Formula, Symmetry, Case, Method, Remark, Result, experiment
wurtzite ZnSe, P63mc, +2% biaxial strain in the (0001) plane, PBE, -, "energy relative to the unstrained cell 6.292 meV/atom; mean in-plane stress, positive in tension 2.205 GPa", -
Sr2RuSnO6, I4/m, "+1.6% biaxial strain in (001), no Poisson relaxation", MACE-MPA-0 (machine-learned potential), -, "energy relative to the unstrained cell 6.163 meV/atom; mean in-plane stress, positive in tension 4.468 GPa", -
ordered GaAs0.75Sb0.25, Cm, -, PBEsol, -, volume 24.1 Å³ per atom, -
GeSc2Se2Te2, Imm2, -, PBE, -, formation energy -0.97 eV per atom, -
rutile WO2, P42/mnm, -, PBE, -, lattice constant a 4.995 Å; lattice constant c 2.702 Å; density 10.63 g/cm³; mean distance to the nearest neighbour 1.981 Å, WO2 (P21/c): density = 11 g/cm³
In3As2Sb, P1, -, r2SCAN, -, volume 30.7 Å³ per atom, -
ZrCuSiAs, P4/nmm, -1% biaxial strain parallel to (001), r2SCAN, -, computed band gap 0.00 eV, -
Mg3Fe3As4, P-43m, -, PBEsol, not the ground state, volume 18.1 Å³ per atom, -
In2GaP3, P3m1, -, PBE, -, shear modulus (Hill average) 35.34 GPa; Young's modulus (Hill average) 89.38 GPa; elastic constant C11 114.8 GPa; elastic constant C12 38.71 GPa; elastic constant C13 33.36 GPa, -
MnS2, Pa-3, [111] axis strained uniaxially by -2.25%, HSE06, -, largest spin moment on one atom 1.126 μB, "unstrained MnS2 (pyrite, Pa-3): ordered moment = 5 μB (for Mn)"
C40 WSi2, -, -3% biaxial strain parallel to (0001), MACE-MPA-0+D3(BJ) (machine-learned potential), -, lowest optical phonon at the zone centre (negative if imaginary) 133.7 cm⁻¹, -
Pb2MgS2Se, P3m1, -, LAK, -, computed smallest direct gap 1.629 eV, -
ordered GaP0.25As0.5Sb0.25, Cm, same cell size and shape as In4PAs2Sb, PBEsol, -, mean distance to the nearest neighbour 2.589 Å; mean distance from the Ga site to its 4 nearest neighbours 2.662 Å, -
ε-NbN, -, P63/mmc (form 1) before relaxation, optB86b-vdW, -, volume 11.0 Å³ per atom, NbN (Fm-3m): volume = 10.47 Å³/atom (diffraction)
rock-salt NiO, -, -, PBEsol, not the ground state; doubtful, magnetic moment 0.58 μB per atom, -
ZnCd2WN4, Pc, "+1.5% biaxial strain in the (001) plane, other dimensions held", PBEsol, -, electron effective mass 0.75 electron masses, -